DFT results

Q: What does PET-OMat-S+D3(BJ) (machine-learned potential) give for TiVSn$_2$O$_8$ (Immm, orthorhombic)?
A: The mean atomic volume is 11.4 Å^3/atom.

Q: What does PBEsol+D3(BJ)-ATM give for Cd$_4$SSe$_2$Te (P$\bar{4}$m2, tetragonal) (external pressure of 4 GPa)?
A: The mean atomic volume is 26.1 Å^3/atom.

Task: estimate the GGA-PBEsol result for Ge$_5$Si (P3m1, trigonal) (uniaxial strain ∥ [0001]: +0.8%).
Answer: mean atomic volume 22.4 Å^3/atom

Q: What does r2SCAN meta-GGA give for LaNb$_2$Ru$_3$ (P4/mmm, tetragonal)?
A: The mean atomic volume is 18.0 Å^3/atom.

Q: What does r²SCANh+SOC give for Pb$_3$CdS$_2$Se$_2$ (R3m, rhombohedral) (uniaxial strain ∥ [11$\bar{2}$0]: -4.5%)?
A: The mean atomic volume is 26.4 Å^3/atom.

Q: What does MACE-MPA-0 (machine-learned potential) give for LiNbO3-type zinc metatitanate (R3c, rhombohedral) ((0001)-plane biaxial strain: +3%)?
A: The mean atomic volume is 11.0 Å^3/atom.

Task: estimate the GGA-PBEsol result for CsKAuP (P2$_1$/m, monoclinic) (external pressure of 2 GPa).
Answer: mean atomic volume 28.2 Å^3/atom

Task: estimate the r2SCAN meta-GGA result for Sr$_5$MgSeS$_5$ (Cm, monoclinic).
Answer: mean atomic volume 26.5 Å^3/atom

Task: estimate the GGA-PBEsol result for Pb$_3$S$_2$Se (I4/mmm, tetragonal).
Answer: mean atomic volume 26.6 Å^3/atom

Task: estimate the GGA-PBEsol result for Ca$_5$B$_3$O$_9$F (Cm, monoclinic) (external pressure of 6 GPa).
Answer: mean atomic volume 11.7 Å^3/atom
As measured, Ca5B3O9F (Cm) at ambient pressure has a volume of 12.59 Å³/atom (diffraction).

Task: estimate the MACE-MPA-0 (machine-learned potential) result for ZrNi2Sb (P63/mmc).
Answer: mean atomic volume 16.1 Å^3/atom

Task: estimate the r2SCAN meta-GGA result for NaFePb2O6 (R3).
Answer: mean atomic volume 13.0 Å^3/atom

Task: estimate the rVV10 result for 3R-niobium disulphide.
Answer: mean atomic volume 20.0 Å^3/atom

Q: What does DFT-LDA give for HgZn$_3$SSe$_3$ (Cm, monoclinic)?
A: The mean atomic volume is 22.7 Å^3/atom.

Task: estimate the GGA-PBEsol result for CdZnTe$_2$ (P$\bar{4}$m2, tetragonal).
Answer: mean atomic volume 31.0 Å^3/atom

Q: What does r²SCAN+rVV10 give for TaIrRhZn (I$\bar{4}$m2, tetragonal)?
A: The mean atomic volume is 14.5 Å^3/atom.